With PET-OMAD-S (machine-learned potential), we obtain for a Ta$_2$CN(11-20) slab in P3m1, No. 156 (thickness t = 9.7 Å) a surface energy γ of 1.8 J/m^2.

Calculations on a WC-type NbN(11-20) slab (thickness t = 8.9 Å) with LDA yield a density of states within about 0.2 eV of the Fermi energy of 0.556 states/eV per atom.

Calculations on Pd in Fm-3m with PBEsol yield a mean atomic volume of 15 Å³ per atom. In experiments on Pd (Fm-3m), the volume is 14.75 Å³/atom (diffraction).

With r²SCAN, we obtain for a neutral Li interstitial defect in ZnAl$_2$O$_4$ spinel (28-atom simulation cell) a greatest distance moved by any host atom of 0.303 Å.

Calculations on Be6TeSe5 in Cm with PET-OMat-S (machine-learned potential) yield a polycrystalline transverse sound velocity of 3.392 km s⁻¹ and a θ$_D$ from elastic constants of 424.1 K.

With r²SCAN, we obtain for a neutral Zr monovacancy in a sheet of HfZr$_2$S$_6$ (27-atom simulation cell) (remark: doubtful) an ionization potential (IP) of 6.7 eV.

With HSE06@PBE, we obtain for a (11-20) film of Ga3Al2Sb5 (about 9 Å thick ({110} on the underlying cubic axes)) a CBM depth below vacuum of 3.7 eV.

Calculations on a slab cut parallel to the (001) plane of WSi$_2$ (thickness ≈ 8 Å, As substituted for the outermost Si) with PBEsol yield an E$_{vac}$ − E$_F$ of 4.9 eV.